DFT results

When TiHgGa2 (P4/mmm) is calculated with DFT-r2SCAN, the mean atomic volume is 16.9 Å³/atom.
We ran DFT-r2SCAN on Mg15ZnS16 (Cmm2) and found that its mean atomic volume is 22.5 Å³/atom.
When Sb4Te7 (R-3m) is calculated with r²SCAN+D4, the mean atomic volume is 32.6 Å³/atom.
When Ga2SiSe (Pna21) is calculated with DFT-HSE06, the mean atomic volume is 23.4 Å³/atom.
When Ba2As2O7 (C2/c) is calculated with DFT-HSE06, the mean atomic volume is 16.4 Å³/atom.
When SrLa3CoTi3O12 (P1) is calculated with DFT-r2SCAN, the mean atomic volume is 12.2 Å³/atom.
We ran r²SCAN+rVV10 on Ba3Pt2Bi7 (P2/m) and found that its mean atomic volume is 31.9 Å³/atom.
We ran DFT-r2SCAN on Ba2Hf6N9 (P-31m) and found that its mean atomic volume is 14.7 Å³/atom.
When LuMo(PO4)3 (R-3) is calculated with DFT-r2SCAN, the mean atomic volume is 14.8 Å³/atom.
We ran DFT-r2SCAN on Bi2Mo3O12 (Pba2) and found that its mean atomic volume is 17.6 Å³/atom. In the lab, Bi2Mo3O12 (P21/c) shows a volume of 13.99 Å³/atom (diffraction).
When Ti4Nb4Re4Hg3 (I4/mmm) is calculated with DFT-r2SCAN, the mean atomic volume is 17.2 Å³/atom.
We ran DFT-r2SCAN on Hf3NbO (Pm-3m) and found that its mean atomic volume is 17.5 Å³/atom.